Computed values

compound	space group	theory	formation energy [eV per atom]	measured
RhGa3	P42/mnm	r²SCAN	-0.43	formation enthalpy -179.6 kJ/mol (powder, high-temperature direct synthesis calorimetry)
YRu2OsB2	Cmmm, #65	r²SCAN	-0.47	-